Calculated properties

DFT (r2SCAN) run on Sn3PbTe4 [Pm-3m], at 1.5 GPa finished: length of lattice vector a = 6.347 Å, mass per unit volume = 6.974 g/cc, mean nearest-neighbor separation = 3.173 Å, shortest Sn–neighbor distance in the first coordination shell = 3.173 Å, d_max from Sn to its first coordination shell = 3.173 Å, relative volume change = -3.135 %
hybrid DFT (HSE06) run on C₄H₇BrINS₂ [Cc] finished: length of lattice vector a = 16.62 Å, cell length b = 6.019 Å, lattice constant c = 13.26 Å, mass per unit volume = 2.109 g/cc, mean nearest-neighbor separation = 1.392 Å, lattice angle β of the conventional cell = 126.2 ° [measured: a = 15.687, b = 5.807, c = 12.675 Å (293 K, X-ray diffraction, on the paper's own axes)]
DFT (r2SCAN) run on CuAg₅ [Cmmm], -1.5% (001) biaxial strain finished: length of lattice vector a = 3.966 Å, cell length b = 11.87 Å, lattice constant c = 4.141 Å, mass per unit volume = 10.27 g/cc, mean nearest-neighbor separation = 2.768 Å, shortest Cu–neighbor distance in the first coordination shell = 2.759 Å
DFT (r2SCAN) run on Mg₂AuZn₃ [R-3m] finished: length of lattice vector a = 5.124 Å, lattice constant c = 13.08 Å, mass per unit volume = 7.398 g/cc, mean nearest-neighbor separation = 2.722 Å